[PET-OMat-S (machine-learned potential)] EuGe2-type CaSi2 (space group P-3m1): lowest zone-center optical phonon frequency (negative if imaginary) = 183.1 1/cm
[GGA-PBEsol] SnSi2O6 (space group C2): calculated energy gap = 3.32 eV
[GGA-PBEsol] tetragonal ordered Hf0.5Ti0.5O2 (space group P4/nbm, No. 125), (001) in-plane biaxial strain of -2.4%, no out-of-plane cell relaxation: mean NN distance = 1.901 Å, minimum distance from Ti to its nearest neighbors = 1.854 Å, longest Ti bond length in the first coordination shell = 1.854 Å
[PET-MAD-S 1.6 (machine-learned potential)] Sn3PbSi (space group R3m): volume = 33.3 Å3/atom
[GGA-PBEsol] trirutile MgTa2O6, ε_[001] = +1.2%, uniaxial: lattice parameter a = 4.712 Å, unit cell dimension c = 9.291 Å, density = 7.764 g/cm^3, mean NN distance = 1.996 Å, minimum distance from Ta to its nearest neighbors = 1.981 Å, longest Ta bond length in the first coordination shell = 2.003 Å; vs observed: unstrained MgTa2O6 (P42/mnm): a = 4.714, c = 9.204 Å (300 K, powder X-ray diffraction)
[PET-MAD-S 1.6 (machine-learned potential)] tetragonal LiFeP (space group P4/nmm, No. 129), ε_[001] = +3%, uniaxial (remark: without LO-TO splitting): ω_max(Γ) = 405 1/cm
[GGA-PBE] CdCu5O6 (space group P3m1), on the lattice of MgCu5O6: calculated energy gap = 0.00 eV
[GGA-PBEsol] rhombohedral ScGa2AlO6 (space group R3, No. 146): calculated energy gap = 3.67 eV
[GGA-PBE] orthorhombic CdHgZnS3 (space group Imm2, No. 44): calculated energy gap = 0.71 eV
[r²SCAN] orthorhombic Ti3NbSi2Ge2 (space group Pmmm, No. 47), pressure: 4 GPa: lattice parameter a = 3.612 Å, lattice parameter b = 4.486 Å, unit cell dimension c = 7.474 Å, density = 6.004 g/cm^3, mean NN distance = 2.590 Å, minimum distance from Ti to its nearest neighbors = 2.567 Å
[PET-OMat-S (machine-learned potential)] Sc2AlInN4 (space group Imma), at 3 GPa: volume = 11.1 Å3/atom
[GGA-PBE] monoclinic ordered Sn0.25Ge0.5Si0.25 (space group Cm, No. 8), ordered Cm structure with 62% unlike-atom pairs: lattice parameter a = 13.86 Å, lattice parameter b = 4.174 Å, unit cell dimension c = 7.241 Å, density = 4.700 g/cm^3, mean NN distance = 2.483 Å, β angle of the conventional unit cell = 99.95 °
[PET-OMAD-S (machine-learned potential)] zinc-blende GaAs (space group F-43m), -3% uniaxial strain along [111]: lowest zone-center optical phonon frequency (negative if imaginary) = 258.8 1/cm
[GGA-PBEsol] orthorhombic K2TiTeO6 (space group Amm2, No. 38): density = 4.706 g/cm^3, mean NN distance = 2.036 Å, lattice parameter a = 7.907 Å, lattice parameter b = 5.580 Å, unit cell dimension c = 5.593 Å, average Te-site bond length (4 nearest neighbors) = 1.927 Å
[MACE-MPA-0 (machine-learned potential)] KNbNCl (space group P-6m2) (remark: without LO-TO splitting): ω_max(Γ) = 553 1/cm
[GGA-PBEsol] trigonal Sn3C5Si4 (space group P3m1, No. 156): density = 4.982 g/cm^3, mean NN distance = 2.010 Å, lattice parameter a = 3.034 Å, unit cell dimension c = 22.10 Å, average C-site bond length (4 nearest neighbors) = 1.941 Å
[LDA] trigonal TiMo3CN3 (space group P3m1, No. 156), [1-100]–[0001] shear strain: +2.25%: DOS near EF (about ±0.2 eV) = 0.304 states/eV per atom, E_strained − E_unstrained = 4.054 meV/atom, shear stress σs = 5.896 GPa
[GGA-PBEsol] BaSnHfTiO6 (space group F-43m): average electron effective mass = 0.67 m_e
[PET-OMAD-S (machine-learned potential)] rhombohedral Li4PdCdAl2 (space group R3m, No. 160): volume = 15.1 Å3/atom
[PET-OMat-S (machine-learned potential)] In2GaB2P5 (space group R3m): volume = 18.9 Å3/atom
[WC] tetragonal MgCuPCl (space group I-4m2, No. 119): DOS near EF (about ±0.2 eV) = 0.469 states/eV per atom
[GGA-PBE] monoclinic ordered NiSi0.25Ge0.75 (space group Pm, No. 6): minimum distance from Ge to its nearest neighbors = 2.348 Å, longest Ge bond length in the first coordination shell = 2.846 Å
[GGA-PBE] orthorhombic Fe2Ni2O (space group Cmmm, No. 65), +1.5% [001] uniaxial strain, lateral dimensions fixed: total magnetic moment per atom = 1.52 μ_B/atom
[PET-OMAD-S (machine-learned potential)] hexagonal ScAuGe (space group P63mc, No. 186), biaxial ε∥ = +3%, (11-20) plane: volume = 18.7 Å3/atom; vs observed: unstrained ScAuGe (P63mc): volume 18.34 Å³/atom (diffraction)
[r²SCAN] monoclinic ZrVSi4 (space group P2, No. 3): ΔHf = -0.40 eV atom⁻¹
[non-SCC DFTB (tight binding)] 3C-SiC: relative total energy (R3m phase taken as zero) = -4.03 meV/atom
[optB88-vdW] trigonal HfSSe (space group P3m1, No. 156), biaxial ε∥ = +2%, (0001) plane: E_strained − E_unstrained = 8.875 meV/atom, average of the two in-plane principal stresses (tension taken as positive) = 2.863 GPa
[GGA-PBEsol] monoclinic PtNi3GeSi3 (space group Pm, No. 6): DOS near EF (about ±0.2 eV) = 0.311 states/eV per atom
[r²SCAN] tetragonal BiInO2Te (space group I4mm, No. 107): ΔHf = -1.03 eV atom⁻¹
[GGA-PBEsol] CaF2-type CoSi2: lattice parameter a = 5.313 Å, density = 5.097 g/cm^3, mean NN distance = 2.301 Å, smallest separation between any cobalt atom and another atom = 2.301 Å; vs observed: a = 5.376 Å (fluorite type), density 4.94 g/cm³ (cubic, theoretical density)
[r²SCAN] AuIn4 (space group I4/mmm): DOS near EF (about ±0.2 eV) = 0.368 states/eV per atom
[PET-OMat-S (machine-learned potential)] BaCu2As2 (space group I4/mmm), at 20 GPa: volume = 16.9 Å3/atom